{"formula": "LiAgCdAl2S5", "sg": "C222", "xc": "r2SCAN+rVV10", "calculated band-gap energy [eV]": 2.66}
{"formula": "tetragonal NbZn2Al", "sg": "P4/mmm", "xc": "DFT-r2SCAN", "V/N [Å³/atom]": 15.0}
{"formula": "Tl2O3", "sg": "Ia-3", "xc": "DFT-r2SCAN", "total magnetic moment per atom [μ_B/atom]": 0.00}
{"formula": "hexagonal Ta16CuGe4C8Se8", "sg": "P6_3/mmc", "xc": "DFT-r2SCAN", "E_form [eV per atom]": -0.70}
{"formula": "CaPbLaOF5", "sg": "P3m1", "case": "ion: Mn2+", "xc": "a hybrid's calculation of manganese's light (HSE06 ΔSCF on r2SCAN+U's structure, scaled to measurement)", "E_em(Mn²⁺) [eV]": 2.42}
{"formula": "NaBaAlWO6", "sg": "F-43m", "case": "(110) surface", "xc": "DFT-r2SCAN", "γ_surf [J/m^2]": 1.03}
{"formula": "monoclinic Zr8O3N2", "sg": "C2/m", "case": "(100)-oriented surface", "xc": "DFT-r2SCAN", "γ_surf [J/m^2]": 1.65}
{"formula": "monoclinic CrSi11O25", "sg": "P2", "case": "(001)-oriented surface, no spin", "xc": "DFT-r2SCAN", "γ_surf [J/m^2]": 1.58}
{"formula": "AgTa7S14", "sg": "P63/m", "xc": "DFT-r2SCAN", "bulk modulus K [GPa]": 47}
{"formula": "cubic PtCu", "sg": "Fd-3m", "case": "(211)-oriented surface", "xc": "DFT-r2SCAN", "γ_surf [J/m^2]": 1.86}
{"formula": "monoclinic Pd6B", "sg": "C2/c", "xc": "DFT-r2SCAN", "bulk modulus K [GPa]": 173}
{"formula": "C14 W2Ni3Si", "xc": "DFT-r2SCAN", "bulk modulus K [GPa]": 288}